Calculated properties

spinel CuCr4FeS8
functional: PBE
volume: 17.2 Å³ per atom
expt.: volume 17.36 Å³/atom (diffraction)

Fe3Ni2 (C2/m)
functional: SevenNet-0 (machine-learned potential)
volume: 11.3 Å³ per atom

InAl3As3Sb (Ima2)
functional: LAK
volume: 26.7 Å³ per atom

PbCdSSe (R3m), -2% strain applied along the [0001] axis
functional: PBE
volume: 24.9 Å³ per atom

Ti2Nb2Co5Ni (P4/mmm)
functional: SevenNet-0 (machine-learned potential)
volume: 13.3 Å³ per atom

Sr2SnPbO6 (Pmm2)
functional: PBEsol
volume: 14.4 Å³ per atom

Cu2ZnSnS4 (I-4), -0.8% uniaxial strain along [001]
functional: PET-MAD-S 1.6 (machine-learned potential)
volume: 19.9 Å³ per atom
expt.: unstrained Cu2ZnSnS4 (I-4): volume 20.02 Å³/atom (293 K, diffraction)

CsInHf2Se6 (Amm2), at p = 4 GPa
functional: PET-OMat-S (machine-learned potential)
volume: 27.8 Å³ per atom

ordered Cd0.25Zn0.75O (Cm), at p = 4 GPa
functional: PBE
volume: 13.1 Å³ per atom

LiInPCl (P2/m), at p = 3 GPa
functional: PBEsol
volume: 18.8 Å³ per atom

Sc2InHf2N5 (R-3m), +2% strain applied along the [11-20] axis
functional: MACE-MPA-0 (machine-learned potential)
volume: 13.7 Å³ per atom

Ta2O5 (Cmmm), +0.8% biaxial strain in the (001) plane
functional: PBEsol
volume: 14.0 Å³ per atom
expt.: unstrained Ta2O5 (Pmmm): volume 12.73 Å³/atom (diffraction)